First-principles data

| crystal | symmetry | case | functional | remark | result | measured |
|---|---|---|---|---|---|---|
| YNbO4 | P-4m2 | at 8 GPa | MACE-MPA-0 (machine-learned potential) | - | atomic volume 11.3 Å3/atom | YNbO4 (C2/c) at ambient pressure: volume = 12.36 Å³/atom (diffraction) |
| Ca4PdO6 | R-3c | biaxial ε∥ = -1.2%, (0001) plane | DFT (PBE) | - | atomic volume 12.8 Å3/atom | - |
| cubic PbTiO3 | Pm-3m | - | DFT (r2SCAN) | doubtful | electron effective mass m* 0.72 mₑ | - |
| SmO | Fm-3m | at p = 12 GPa | DFT (PBE) | without LO-TO splitting | highest Γ-point phonon frequency 339 cm-1 | - |
| Cu2ZnCl6 | C2/m | - | PBE+D3(BJ) | - | N(E) within ~0.2 eV of EF 0.558 states/eV per atom; spin polarization P close to the Fermi level -96.59 %; max. atomic spin moment ms 0.513 μB | - |
| Sn2Si4C3Ge3 | P3m1 | - | r2SCAN+rVV10 | - | N(E) within ~0.4 eV of EF 0.178 states/eV per atom | - |
| Eu2SrWO6 | I4/m | - | PBE+U | - | max. atomic spin moment ms 6.740 μB | - |
| T2-phase NaNbO3 | - | biaxial ε∥ = +0.5%, (100) plane | DFT (PBEsol) | - | total energy per atom referenced to zero strain 0.531 meV atom⁻¹; avg. in-plane stress (+ = tension) 1.776 GPa | - |
| TiMoN2 | P-3m1 | at p = 7.5 GPa | DFT (PBEsol) | - | N(E) within ~0.2 eV of EF 0.254 states/eV per atom | - |
| ScH2F | P4/mmm | - | SevenNet-0 (machine-learned potential) | - | atomic volume 15.8 Å3/atom | - |
| 27R-SiC | R3m | - | AM05 | - | atomic volume 10.3 Å3/atom | volume = 10.34 Å³/atom (27-layer polytype, diffraction) |
| TaWN2 | P3m1 | - | DFT (PBEsol) | - | atomic volume 12.3 Å3/atom | - |
| Al2AsSb | P3m1 | - | DFT-LDA | - | elastic modulus C33 132.0 GPa; elastic modulus C44 26.10 GPa; Poisson's ratio from the Hill-averaged bulk and shear moduli 0.280; empirical Vickers hardness estimate 4.950 GPa; polycrystalline longitudinal sound velocity 5.130 km/s; isotropic aggregate VS 2.837 km/s | - |
| TaHf5 | P-62m | - | DFT (PBEsol) | - | atomic volume 20.9 Å3/atom | - |
| Tl4MnInF9 | Pmc21 | - | PBE+U | - | cell length a 7.168 Å; b lattice parameter 10.94 Å; cell length c 7.089 Å | - |
| vacancy-ordered double perovskite Rb2TeCl6 | - | under biaxial strain of -3.6% in the (001) plane, other dimensions fixed | PBE0@PBE | - | calculated bandgap 3.95 eV | unstrained Rb2TeCl6 (Fm-3m): optical gap = 2.38 eV (300 K, diffuse reflectance) |
| Cd2TiGeO6 | R3 | -2% biaxial strain in the (0001) plane | DFT (PBE) | - | calculated bandgap 2.29 eV | - |
| W3MoO12 | I4mm | at p = 6 GPa | DFT (r2SCAN) | doubtful | mh* (harmonic average over directions) 1.598 mₑ | - |
| Al2InGaO6 | R3 | +0.8% uniaxial strain parallel to [11-20] | HSE06@PBE | - | calculated minimum direct band gap 4.754 eV | - |
| Nb3CN2 | C2/m | +1.2% uniaxial strain parallel to [001] | DFT (PBE) | - | atomic volume 11.0 Å3/atom | - |
| Re2O4Cl5 | P1 | biaxial ε∥ = +0.75%, (001) plane | r2SCAN+rVV10 | - | cell length a 5.575 Å; b lattice parameter 5.973 Å; cell length c 7.697 Å; mass per unit volume 4.309 g/cm^3; mean nearest-neighbour distance 1.960 Å; minimum distance from Cl to its nearest neighbors 2.195 Å | Re2O4Cl5 (P1): a = 5.78, b = 6.02 Å (crystal structure determination, on the paper's own axes) |
| TaMo3S4Se4 | P3m1 | biaxial ε∥ = -1%, (0001) plane | GFN1-xTB (tight binding) | doubtful: it relaxed to a cell whose proportions differ from the given one's by over 8% | N(E) within ~0.4 eV of EF 0.271 states/eV per atom; total energy per atom referenced to zero strain 2.012 meV atom⁻¹; avg. in-plane stress (+ = tension) -1.750 GPa | - |
| Cu2PbO2 | C2/c | - | DFT (PBE) | doubtful | mh* (harmonic average over directions) 1.407 mₑ | - |
| zinc-blende ZnS | F-43m | biaxial ε∥ = +0.8%, (001) plane | DFT-LDA | doubtful | avg. in-plane stress (+ = tension) 0.617 GPa | - |
| Si2Ge2C | Cm | - | PET-OMAD-S (machine-learned potential) | - | polycrystalline shear modulus in the Voigt-Reuss-Hill approximation 66.20 GPa; Hill-averaged Young's modulus 164.8 GPa; Poisson's ratio from the Hill-averaged bulk and shear moduli 0.245; empirical Vickers hardness estimate 9.996 GPa; polycrystalline longitudinal sound velocity 6.761 km/s; isotropic aggregate VS 3.930 km/s | - |
| La2Cl3I3 | Amm2 | +1.5% uniaxial strain along [100], other dimensions held | PBE+D3(BJ) | - | total energy per atom referenced to zero strain 1.144 meV atom⁻¹; uniaxial stress (+ tensile, − compressive) 0.745 GPa | - |
| SnGa7 | R3 | - | DFT (r2SCAN) | - | atomic volume 19.6 Å3/atom | - |
| cubic perovskite KMnF3 | - | - | TPSS | - | net magnetic moment μ 0.00 μB per atom | - |
| FeNiSi4 | R-3m | - | DFT (PBEsol) | - | mass per unit volume 4.936 g/cm^3; mean nearest-neighbour distance 2.295 Å; cell length a 3.771 Å; cell length c 18.59 Å; average nearest-neighbor distance at the 8-coordinate Fe site 2.295 Å | - |
| NiSi2 | Fm-3m | -2.4% uniaxial strain parallel to [001] | DFT-LDA | without LO-TO splitting | highest Γ-point phonon frequency 363 cm-1 | - |
| GaSe | C2/m | - | PBEsol+D3(BJ) | - | mh* (harmonic average over directions) 0.299 mₑ | GaSe (phase not stated): hole mass = 0.5 m_e (density-of-states, approximate value, p-type, Hall constant) |
| PdAuSn2 | P-3m1 | -1% uniaxial strain parallel to [0001] | DFT (PBE) | - | calculated bandgap 0.00 eV | - |